## VIr2 in I41/amd, (001) surface, 17.3 Å film
r2SCAN results
calculated band gap: 0.00 eV

## CaBiO2Cl in P21/m, (010) surface, 6.1 Å film
HSE06 results
calculated band gap: 4.35 eV

## TiRu2Si, film, in (110) orientation,, about 15 Å thick
r2SCAN results
calculated band gap: 0.00 eV

## Ti3W4 in Fmm2, (100) surface, 7.9 Å film
PBEsol results
calculated band gap: 0.00 eV

## 4H-silver monoiodide, atomically thin sheet, 2 layers
HISS results
calculated band gap: 3.29 eV
experiment: bulk AgI (phase not stated): band gap = 2.9 eV (298 K, direct)

## Pt3Ag2 in I4/mmm, (101) surface, 8.3 Å film
HSE06 results
calculated band gap: 0.00 eV

## alpha-divanadium pentoxide, (100) surface, 7.1 Å film
HSE06 results
calculated band gap: 3.98 eV
experiment: bulk V2O5 (orthorhombic alpha-V2O5, Pmmn): optical gap = 2.47 eV (powder, UV-Vis absorption)

## Tl2MnBr4Cl2 in I4/mmm
GW (G0W0 from r²SCAN) results
calculated band gap: 1.92 eV